Crystal & Symmetry & Case & Method & Remark & Result & measured \\
\hline
NbPo$_2$H & R3m, #160 & two-dimensional crystal, 1 layer & PBEsol & - & calculated smallest direct gap 1.510 eV & - \\
LaZrTe3 & C2/m & neutral Zr vacancy, 30-atom cell, from the pure elements & optPBE-vdW & doubtful: it includes the strain energy of another functional's geometry & defect formation energy 1.9 eV & - \\
Co$_2$Pt$_3$Ni$_4$ & C2/m, #12 & - & r2SCAN & - & lattice constant a 11.02 Å; lattice constant b 3.595 Å; lattice constant c 5.897 Å; density 14.01 g/cm³; mean distance to the nearest neighbour 2.520 Å; β of the conventional cell 107.9 ° & - \\
Hf2Zr3N5 & I4/mmm & - & PBEsol & without LO-TO splitting & top optical phonon 536 cm⁻¹ & - \\
La$_2$RuPd & Fm$\bar{3}$m, #225 & (110) surface, 5.0 Å film & mBEEF & doubtful: it includes the strain energy of another functional's geometry & surface energy 0.5 J/m² & - \\
Ca$_2$MgSe$_3$ & Immm, #71 & - & LDA & doubtful: it includes the strain energy of another functional's geometry & energy of formation -1.8 eV per atom & - \\
MgGa$_2$ & I4/mmm, #139 & - & HSE06 & - & calculated band gap 0.0 eV & - \\
B2 ruthenium aluminide & - & Sb substituting for Al (Sb$_{\mathrm{Al}}$), 12.5% Sb & PBEsol & doubtful & density of states within about 0.4 eV of the Fermi level 0.606 states/eV per atom & - \\
Ruddlesden–Popper Sr3Ti2O7 & I4/mmm & Zr substituting for Ti, 1 in 8 & r2SCAN & - & calculated widest gap near the Fermi level 2.356 eV; calculated gap between filled and empty levels 2.356 eV & undoped Sr3Ti2O7 (layered perovskite, I4/mmm): band gap = 3.2 eV \\
Mg$_2$AlBiO$_6$ & R3, #146 & neutral Bi-site vacancy (V$_{\mathrm{Bi}}$), 40-atom cell & r2SCAN+rVV10 & - & net spin moment of the cell 5 μB; largest spin moment on one atom 0.700 μB & - \\
Sc$_3$Pd$_2$In$_3$ & P$\bar{6}$2m, #189 & - & WC & - & density of states within about 0.4 eV of the Fermi level 0.602 states/eV per atom & - \\
IrRh$_4$Al$_5$ & P4/mmm, #123 & neutral Al-on-Ir antisite defect (Al$_{\mathrm{Ir}}$), 40-atom cell, from the pure elements & MACE-MPA-0 (machine-learned potential) & - & defect formation energy 2.3 eV & - \\
Ta2WMo & F-43m & Ag substituting for Mo, 1 in 8 & PBEsol & - & density of states within about 0.4 eV of the Fermi level 0.700 states/eV per atom & - \\
Ag$_4$ZnIn$_2$ & C2/m, #12 & (100) surface, 17.4 Å film & BEEF-vdW & - & density of states within about 0.2 eV of the Fermi level 0.333 states/eV per atom & - \\
Y$_3$WO$_7$ & C222$_1$, #20 & - & WC & - & density of states within about 0.4 eV of the Fermi level 0.273 states/eV per atom & - \\
NaCdSb & P4/nmm, #129 & neutral Cd-site vacancy (V$_{\mathrm{Cd}}$), 24-atom cell & r2SCAN & - & mean outward shift of the defect site's first shell of neighbours -0.081 Å; largest shift of a host atom 0.170 Å & - \\
tantalum diselenide & P$\bar{6}$m2, #187 & two-dimensional crystal, 4 layers & r2SCAN+rVV10 & doubtful: the cells may differ in a second way, such as a distortion that only some of them made, so their differences needn't come from the stated change & work function 5.6 eV & TaSe2 (P63/mmc): work function = 5.5 eV (film, 4 layers, in-situ ultraviolet photoemission) \\
MgScGa6 & P4/mmm & Ge substituting for Ga (site 1 of 2), 1 in 24 & r2SCAN & - & lattice constant a 5.836 Å; lattice constant c 4.070 Å; mean distance from the doped site to its 12 nearest neighbours 2.918 Å; change in volume per atom 0.346 % & - \\
Y$_2$Pt$_3$AlSi$_4$ & P$\bar{4}$m2, #115 & neutral interstitial N atom (N$_{\mathrm{i}}$), 30-atom cell & PBEsol & - & density of states within about 0.4 eV of the Fermi level 0.315 states/eV per atom & - \\
Fe$_2$NiP & I$\bar{4}$, #82 & (100) surface, 8.9 Å film & r2SCAN & - & work function 4.4 eV & - \\
In$_3$Ga$_3$P$_2$Sb$_4$ & Cm, #8 & Sn substituting for In (Sn$_{\mathrm{In}}$) (site 1 of 3), 1 in 9 & r2SCAN+SOC & doubtful: it includes the strain energy of another functional's geometry & substitution energy 0.6 eV & - \\
AlB2-type TiB2 & P6/mmm & (10-11) surface, 6.1 Å film & LDA & - & work function 4.8 eV & TiB2 (P6/mmm): work function = 4.1 eV (298 K) \\
Rb2PbGe2Se4 & C2/m & - & PET-OMat-S (machine-learned potential) & - & volume 31 Å³ per atom & - \\
wurtzite cadmium telluride & P6$_3$mc, #186 & - & PBEsol+D3 & - & calculated widest gap near the Fermi level 0.617 eV; calculated gap between filled and empty levels 0.617 eV & CdTe (P63mc): band gap = 1.47 eV (film, UV-Vis absorption) \\
Cd$_6$S$_2$Se$_3$Te & P31m, #157 & (10$\bar{1}$0) surface, 19.3 Å film & PBEsol & - & surface energy 0.3 J/m² & - \\
Ga$_4$PAsSb$_2$ & R3m, #160 & neutral As-on-Ga antisite defect (As$_{\mathrm{Ga}}$) (next to 3 P and 1 Sb), 32-atom cell & PBEsol & - & density of states within about 0.4 eV of the Fermi level 0.086 states/eV per atom & - \\
Ti5Ru4Zn & P4/mmm & - & OFR2 & - & density of states within about 0.4 eV of the Fermi level 0.352 states/eV per atom & - \\
strontium phosphide & P$\bar{3}$m1, #164 & neutral interstitial Xe atom (Xe$_{\mathrm{i}}$), 30-atom cell & HSE06 & - & calculated widest gap near the Fermi level 1.078 eV; calculated gap between filled and empty levels 1.078 eV & - \\
C15b MgLaNi$_4$ & - & Cd substituting for Mg (Cd$_{\mathrm{Mg}}$), 1 in 4 & PET-OMat-S (machine-learned potential) & - & substitution energy 0.3 eV & - \\
ZnAl2O4 spinel & Fd-3m & - & PBEsol & - & energy of formation -2.7 eV per atom & formation enthalpy = -2067 kJ/mol (cubic) \\
sulfur & P3$_2$21, #154 & - & LDA & doubtful: it relaxed to a cell whose proportions differ from the given one's by over 8% & volume 21 Å³ per atom & S (Fddd): volume = 25.52 Å³/atom (diffraction) \\
titanium diselenide & R$\bar{3}$m, #166 & two-dimensional crystal, 1 layer & optB88-vdW & - & energy of formation -1.1 eV per atom & - \\